Simulation summary

Formula & Symmetry & Theory & Remark & Result & experiment \\
\hline
Mg4SSe3 & R3m & r2SCAN meta-GGA & without LO-TO splitting & highest optical phonon frequency at Γ 372 cm⁻¹ & - \\
CsLuSe2 & P-3m1 & HSE06 hybrid DFT & - & calculated bandgap energy 2.8 eV & - \\
zircon-type O4ScV & I4_1/amd & GW (G₀W₀@r2SCAN) & - & calculated minimum direct energy gap 4.591 eV & optical gap = 3.49 eV (77 K, lowest band of the luminescence excitation spectrum) \\
C16 NiZr2 & I4/mcm & DFT-LDA & - & cell volume per atom 17 A^3/atom & volume = 18.32 Å³/atom (diffraction) \\